DFT results

crystal & space group & system & experimental value & theory & result \\
\hline
NaInSe$_2$ & R-3m, rhombohedral & uniaxial [1-100] strain of -1.2% & unstrained NaInSe2 (R-3m): volume 23.79 Å³/atom (diffraction) & PET-OMat-S+D3(BJ) (machine-learned potential) & cell volume per atom 24 Å³ per atom \\
VMoS$_2$Se$_2$ & P3m1, trigonal & - & - & PBE+D3(BJ) & D$_{calc}$ 5.643 g cm⁻³; mean NN distance 2.413 Å; cell parameter a 3.213 Å; cell length c 12.14 Å; ⟨d$_{NN}$⟩ (V site, 6-fold coordination) 2.410 Å \\